DFT results

Crystal, Symmetry, Case, Method, Remark, Result, expt.
Pt2GeSi, "Pmma, no. 51", "neutral v_Ge, 32-atom cell, from the pure elements", r2SCAN meta-GGA, doubtful: it includes the strain energy of another functional's geometry, formation energy 0.28 eV, -
ZnCdC2O6, R-3, -, GGA-PBEsol, -, hole mass (harmonic mean over directions) 1.698 m_e; highest zone-centre vibration of the computed cell 1395 cm⁻¹; energy of mixing from CdCO3 and ZnCO3 in the R-3c structure -0.619 meV/atom, -
TiNiSi4, "R-3m, no. 166", -, SevenNet-l3i5 (machine-learned potential), -, lowest optical phonon at the zone centre (negative if imaginary) 137.9 cm⁻¹, -
SrBi2O4, "C2/m, no. 12", -, PET-OMAD-S+D3(BJ) (machine-learned potential), -, volume 16.5 Å³ per atom, -
HfO2 (hafnium(IV) oxide), "Pca2_1, no. 29", "neutral H_i, 24-atom cell, Hf-rich", DFT-LDA, doubtful: it includes the strain energy of another functional's geometry, formation energy 2.37 eV, -
bcc elemental iron, "Im-3m, no. 229", "(111)-oriented surface, 5.6 Å film", GGA-PBE, -, density of states within about 0.2 eV of the Fermi level 1.208 states/eV per atom; spin polarisation near the Fermi level -45.71 %; largest spin moment on one atom 3.041 μB, -
Ti2N2ClBr, "Pmm2, no. 25", "2D sheet, 3 layers", r2SCAN+rVV10, doubtful, ionization energy 5.74 eV, -
BiSbTe3, "R3m, no. 160", -, PET-OMAD-S+D3(BJ) (machine-learned potential), -, volume 30.6 Å³ per atom, -
Ge2SiN4, "Cc, no. 9", "neutral Li_i, 28-atom cell, from the pure elements", revPBE+D3, doubtful: it includes the strain energy of another functional's geometry, formation energy 3.02 eV, -
Pb4TeSSe2, "I4/mmm, no. 139", -, GGA-PBEsol, doubtful: the cell and its end members may not have kept one structure, energy of mixing from Pb2SSe and Pb2TeSe in the P4/mmm structure 7.996 meV/atom, -
ZrTiNbN3, Imm2, "neutral Zr vacancy, 30-atom cell", GGA-PBE, -, density of states within about 0.4 eV of the Fermi level 0.377 states/eV per atom, -
InGaBP3, "P3m1, no. 156", "(11-20)-oriented surface, 7.5 Å film", GGA-PBEsol, -, mean distance to the nearest neighbour 2.161 Å; distance between the film's outermost nuclei 6.553 Å; shortest distance between two atoms 1.922 Å, -
Tl2Ti2AsPSe10, "Cm, no. 8", -, AM05, -, hole mass (harmonic mean over directions) 1.026 m_e; energy of mixing from TlTiPSe5 and TlTiAsSe5 in the P-1 structure 0.406 meV/atom, -
SnPb3Te4, "Pm-3m, no. 221", -, SevenNet-l3i5 (machine-learned potential), -, bulk modulus 39 GPa, -
EuTe, Fm-3m, "(001) surface, 12.7 Å film", GGA-PBEsol, doubtful, density of states within about 0.2 eV of the Fermi level 0.740 states/eV per atom; spin polarisation near the Fermi level 86.15 %, -
Co (cobalt metal), "Fm-3m, no. 225", -, GGA-PBEsol, -, density of states within about 0.2 eV of the Fermi level 1.125 states/eV per atom; mean Fermi velocity 3.856 10⁵ m/s; spin polarisation near the Fermi level -73.22 %; largest spin moment on one atom 1.707 μB, "Co (cubic close-packed (fcc), nanocrystalline, Fm-3m): ordered moment 1.8 μB (film, 21.6 nm, for Co, 300 K, SQUID magnetometry)"
Cd5HgS5Se, P31m, -, PET-OMat-S (machine-learned potential), -, elastic constant C44 14.44 GPa; Poisson's ratio (Hill average) 0.354, -
AlN (aluminium nitride), "P-6m2, no. 187", -, rVV10, -, formation energy -1.09 eV per atom, "AlN (P63mc): formation enthalpy -76.1 kcal/mol (298 K, dissociation pressure)"
GeSi5, P2/m, -, GGA-PBE, -, lattice constant a 6.763 Å; lattice constant b 3.905 Å; lattice constant c 9.549 Å, -
Mo3SSe4Te, "Cm, no. 8", "P_Se (site 1 of 4), 1 in 12", PBE+D3(BJ), "doubtful: the moment doesn't fit the electron count, so bands are partly filled on this k-mesh", net spin moment of the cell 0.536 μB; largest spin moment on one atom 0.051 μB, -
Hg2SSe, Cm, "(010) surface, 4.3 Å film", GGA-PBE, -, ionization energy 5.42 eV, -
Sc2BC2, -, "film with its surfaces parallel to the (110) planes, about 9 Å thick", GGA-PBE, -, lattice constant a 4.710 Å; lattice constant b 10.67 Å; mean distance to the nearest neighbour 1.774 Å; height between the outermost atoms 7.184 Å, -
C40 vanadium disilicide, "P6_222, no. 180", "(0001)-oriented surface, 10.5 Å film", r2SCAN meta-GGA, -, density of states within about 0.2 eV of the Fermi level 0.413 states/eV per atom; spin polarisation near the Fermi level -11.08 %; largest spin moment on one atom 1.376 μB, -
vacancy-ordered double perovskite cesium hexabromostannate(IV), -, -, vdW-DF-cx, -, theoretical band gap 1.24 eV, -